{"formula": "TiZnGa", "sg": "P6_3/mmc", "xc": "r2SCAN meta-GGA", "bulk modulus B [GPa]": 123}
{"formula": "ordered NbTiMo0.5W0.5Co", "sg": "P4mm", "case": "superlattice with 1/1 periodicity", "xc": "r2SCAN meta-GGA", "volumetric mass density [g cm⁻³]": 9.397, "mean NN distance [Å]": 2.675, "a [Å]": 4.430, "c-axis length [Å]": 6.117, "mean bond length at the Mo site for 14-fold coordination [Å]": 2.883, "mean bond length at the W site for 14-fold coordination [Å]": 2.883}
{"formula": "A15 V3Si", "sg": "Pm-3n", "xc": "HSE06 hybrid DFT", "DOS near E_F (about ±0.4 eV) [states/eV per atom]": 0.978}
{"formula": "LaAgPb", "sg": "P6_3mc", "xc": "GGA-PBEsol", "DOS near E_F (about ±0.4 eV) [states/eV per atom]": 0.266}
{"formula": "MgZnC", "sg": "F-43m", "case": "superlattice with 1/1 periodicity", "xc": "r2SCAN meta-GGA", "bulk modulus B [GPa]": 121}
{"formula": "TaRhAu", "sg": "I4mm", "xc": "GGA-PBEsol", "formation energy [eV per atom]": -0.37}
{"formula": "ordered In0.5Ga0.5Se", "case": "atomically thin sheet", "xc": "SCAN", "remark": "doubtful: it includes the strain energy of another functional's geometry", "formation energy [eV per atom]": -0.58}
{"formula": "orthorhombic GeS", "sg": "Pnma", "xc": "r2SCAN meta-GGA", "computed E_g [eV]": 1.29, "experiment": "band gap 1.8 eV (orthorhombic)"}
{"formula": "SbTeSe", "sg": "C2/m", "xc": "PET-MAD-S 1.6 (machine-learned potential)", "volume per atom [Å3/atom]": 33.9}
{"formula": "Ti2In", "sg": "Cmcm", "xc": "TM", "remark": "doubtful: it includes the strain energy of another functional's geometry", "formation energy [eV per atom]": -0.21}
{"formula": "Zn4S2SeTe", "sg": "I-4", "xc": "HSE06 hybrid DFT", "a [Å]": 5.673, "c-axis length [Å]": 11.32, "volumetric mass density [g cm⁻³]": 4.853, "mean NN distance [Å]": 2.410, "mean bond length at the Zn site for 4-fold coordination [Å]": 2.459}
{"formula": "Hf2IrPdSi2", "sg": "Pmc2_1", "case": "superlattice with 1/1 periodicity", "xc": "r2SCAN meta-GGA", "formation energy [eV per atom]": -1.05}
{"formula": "α-PbO2-type TiO2", "xc": "vdW-DF-cx", "volume per atom [Å3/atom]": 10.2, "experiment": "TiO2 (P42/mnm): volume 10.39 Å³/atom (diffraction)"}
{"formula": "LiCoIrSi", "sg": "F-43m", "case": "1 + 1 superlattice", "xc": "r2SCAN meta-GGA", "computed E_g [eV]": 0.00}
{"formula": "TaTiCo2", "sg": "Pmmm", "case": "superlattice with 3/3 periodicity", "xc": "r2SCAN meta-GGA", "magnetic moment [μ_B/atom]": 0.68}
{"formula": "NbVCrAl", "sg": "Ama2", "xc": "SevenNet-0 (machine-learned potential)", "shear modulus (VRH average) [GPa]": 52.43, "E_Hill [GPa]": 143.4, "maximum zone-centre phonon frequency ω_max of the modelled cell [cm-1]": 315.0, "ν (Hill average)": 0.367, "longitudinal sound speed in the polycrystalline material [km/s]": 6.304, "aggregate shear-wave velocity V_S [km/s]": 2.887}
{"formula": "ScHfRuCo", "sg": "P4mm", "xc": "GGA-PBEsol", "DOS near E_F (about ±0.4 eV) [states/eV per atom]": 0.451, "spin polarization around the Fermi energy [%]": 2.26, "highest spin magnetic moment among all atomic sites [μ_B]": 0.316}
{"formula": "LiBaCaCuO4", "sg": "Pmmm", "case": "superlattice with 1/1 periodicity", "xc": "BEEF-vdW", "remark": "doubtful: it includes the strain energy of another functional's geometry", "formation energy [eV per atom]": -1.95}
{"formula": "WV2Re2Al", "sg": "Pm", "case": "superlattice with 2/2 periodicity", "xc": "HISS+SOC", "computed E_g [eV]": 0.00}
{"formula": "MgZn3Hg2S2Se4", "sg": "Cm", "xc": "HSE06 hybrid DFT", "mean bond length at the S site for 4-fold coordination [Å]": 2.473}
{"formula": "CoIrPt2Cu2", "sg": "Cm", "case": "superlattice with 2/2 periodicity", "xc": "MACE-MPA-0 (machine-learned potential)", "formation energy [eV per atom]": 0.01}
{"formula": "delafossite CuAlO2", "sg": "R-3m", "xc": "HSE06+BSE", "binding energy of the first direct exciton [eV]": 0.596, "spectral position of the lowest-energy bright exciton [eV]": 3.609, "strong-absorption onset (α = 10 μm⁻¹) [eV]": 3.377, "optical reflectivity at a wavelength of 589 nm [%]": 17.87, "real refractive index (589 nm)": 2.464}
{"formula": "ordered Mo0.5W0.5", "sg": "P4/nmm", "case": "superlattice with 2/2 periodicity", "xc": "r2SCAN meta-GGA", "Debye temperature Θ_D from the average sound velocity [K]": 411.6}
{"formula": "YCo2Si", "sg": "Cmcm", "xc": "PBEsol+DMFT", "max. long-lived d moment (PM state) [μ_B]": 0.275, "max. instantaneous d moment [μ_B]": 1.438, "quasiparticle mass renormalisation": 1.415}
{"formula": "MnCoFe2Al8", "sg": "P4/mmm", "case": "superlattice with 2/2 periodicity", "xc": "HSE06 hybrid DFT", "computed E_g [eV]": 0.00}
{"formula": "Ni3Pd3Cd2", "sg": "P-3m1", "case": "superlattice with 2/2 periodicity", "xc": "MACE-MPA-0 (machine-learned potential)", "bulk modulus B [GPa]": 115}
{"formula": "LaAgIn3", "sg": "I4mm", "xc": "GGA-PBEsol", "formation energy [eV per atom]": -0.40}
{"formula": "NdCo2In", "sg": "Pmma", "xc": "PET-OMat-S (machine-learned potential)", "formation energy [eV per atom]": -0.21}
{"formula": "CaNiPdGeSi", "sg": "P4/nmm", "case": "superlattice with 1/1 periodicity", "xc": "HSE06 hybrid DFT", "formation energy [eV per atom]": -0.68}
{"formula": "Mg4Y6AlZn", "sg": "P2/c", "case": "superlattice with 2/2 periodicity", "xc": "WC", "DOS near E_F (about ±0.4 eV) [states/eV per atom]": 0.943}
{"formula": "Cd2Mg4S2Te3Se", "sg": "Cm", "xc": "r2SCAN meta-GGA", "electron effective mass [m_e]": 0.18}
{"formula": "Ti2MoRu4Ag", "sg": "P4/mmm", "xc": "r2SCAN meta-GGA", "volumetric mass density [g cm⁻³]": 9.859, "mean NN distance [Å]": 2.652, "a [Å]": 4.345, "c-axis length [Å]": 6.278, "mean bond length at the Ti site for 8-fold coordination [Å]": 2.682}